Simulation summary

magnesium sulphide (MgS) (P63mc, #186), +2.4% biaxial strain parallel to (0001) by HSE06@PBE -> calculated band gap 4.3 eV
CuBiCl4 (C2/m) by SevenNet-l3i5+D3(BJ) (machine-learned potential) -> lowest optical phonon at the zone centre (negative if imaginary) -83.88 cm⁻¹
ZrTi3Si4 (Cmc21, #36) by DFT (r2SCAN) -> formation energy -0.8 eV per atom
YInN2 (R-3m, #166), under 1.5 GPa by PET-MAD-S 1.6+D3(BJ) (machine-learned potential) -> volume 13 Å³ per atom
Cs4PCl (P-6m2, #187) by DFT-PBEsol -> volume 39 Å³ per atom
ZrPtSi2 (Pmn21, #31) by DFT-PBEsol -> volume 15 Å³ per atom
2H delafossite copper(I) aluminate by DFT (LDA) -> volume 10 Å³ per atom; vs expt.: volume 9.99 Å³/atom (diffraction)
NbSnS2 (P63/mmc, #194), under 1.5 GPa by DFT (r2SCAN) -> volume 21 Å³ per atom; vs expt.: NbSnS2 (P63/mmc) at ambient pressure: volume 20.78 Å³/atom (diffraction)
FePt2Ni (P4/mmm) by DFT-PBEsol -> magnetic moment 1.2 μB per atom
Pt6Ge2Si (P-62m, #189), +2% axial strain along [1-100] at fixed cross-section by DFT (LDA) -> mean distance to the nearest neighbour 2.463 Å, shortest distance from Ge to its first shell of neighbours 2.438 Å, longest distance from Ge to its first shell of neighbours 2.756 Å
CoAuAl (P3m1, #156) by DFT-PBEsol -> magnetic moment 0.3 μB per atom
half-Heusler HfNiSn (F-43m) by DFT-PBEsol (remark: without LO-TO splitting) -> highest zone-center phonon 230 cm⁻¹
InGaSb2 (R-3m, #166) by PBE+D4 -> calculated band gap 0.0 eV; vs expt.: Ga0.5In0.5Sb (alloy, F-43m): band gap 0.34 eV
BSbO4 (I41/amd, #141) by DFT (r2SCAN) -> formation energy -1.8 eV per atom
Ga3As2Sb (Cm, #8), in the In3As2Sb lattice by DFT (r2SCAN) -> mean distance to the nearest neighbour 2.657 Å, mean distance from the Ga site to its 4 nearest neighbours 2.713 Å
silver(I) bromide (AgBr), 2D slab by hybrid DFT (HSE06) -> electron affinity 4.2 eV
GaB3N2As2 (P3m1, #156) by rev-vdW-DF2 -> density of states within about 0.2 eV of the Fermi level 0.207 states/eV per atom
In5GaSe5S (P3m1, #156), +1.5% [1-100] uniaxial strain by PBE+D3(BJ) -> mean transverse strain -0.425 %
α-aluminum trifluoride by DFT (r2SCAN) -> shear modulus (Hill average) 70.56 GPa, Young's modulus (Hill average) 141.6 GPa, elastic constant C11 122.9 GPa, elastic constant C12 -43.58 GPa, elastic constant C13 36.76 GPa
Sn4SeTe3 (P4/mmm), -1.5% biaxial strain in the (001) plane by PET-OMat-S (machine-learned potential) -> volume 31 Å³ per atom
Ba2ZrSnO6 (P4/mmm, #123) by DFT-PBE (remark: doubtful) -> hole mass (harmonic mean over directions) 1.186 m_e
CdZnO2 (P3m1, #156), (0001)-plane biaxial strain: -2.25%, cell clamped out of plane by DFT-PBEsol -> energy relative to the unstrained cell 11.35 meV/atom, mean in-plane stress, positive in tension -5.833 GPa
ScInN2 (R-3m, #166), -0.8% biaxial strain parallel to (0001) by DFT-PBEsol -> lowest optical phonon at the zone centre (negative if imaginary) 135.8 cm⁻¹, mean electronic relative permittivity 9.027, long-wavelength refractive index (mean over directions) 3.004
Ge3HfSn2O9 (P4mm, #99), in the Ge3HfTi2O9 lattice by rVV10 -> hole mass (harmonic mean over directions) 0.938 m_e
wurtzite aluminum arsenide (P63mc, #186), in the GaAs lattice by DFT (r2SCAN) (remark: doubtful) -> electron effective mass 0.32 electron masses; vs expt.: unstrained AlAs (zinc blende, F-43m): electron mass 0.71 m_e (density-of-states)
corundum-type Ti2O3 (R-3c), +3% biaxial strain in the (0001) plane by PW91 (remark: doubtful) -> density of states within about 0.2 eV of the Fermi level 0.309 states/eV per atom
nickel monosilicide (NiSi) (Pmmn, #59) by DFT-PBE (remark: doubtful) -> lattice constant a 3.054 Å, lattice constant b 3.248 Å; vs expt.: a = 3.027 Å (powder XRD, on the paper's own axes)
Sc2AlN3 (Immm, #71) by DFT-PBE (remark: doubtful) -> electron effective mass 0.31 electron masses
strontium digallide (SrGa2) (P6/mmm, #191), +0.8% [1-100] uniaxial strain by DFT (r2SCAN) -> density of states within about 0.2 eV of the Fermi level 0.389 states/eV per atom, mean Fermi velocity 5.986 10⁵ m/s, energy relative to the unstrained cell 0.580 meV/atom, uniaxial stress, positive in tension 0.919 GPa
rock-salt sodium fluoride, +1.5% biaxial strain parallel to (111) by DFT-PBEsol -> volume 13 Å³ per atom; vs expt.: unstrained NaF (Fm-3m): volume 12.44 Å³/atom (303 K, diffraction)
Pb2SnO4 (P42/mbc), at 6 GPa by DFT-PBE -> electron effective mass 0.75 electron masses
P4Te3 (R-3m) by DFT (r2SCAN) (remark: doubtful: it includes the strain energy of another functional's geometry) -> formation energy 0.3 eV per atom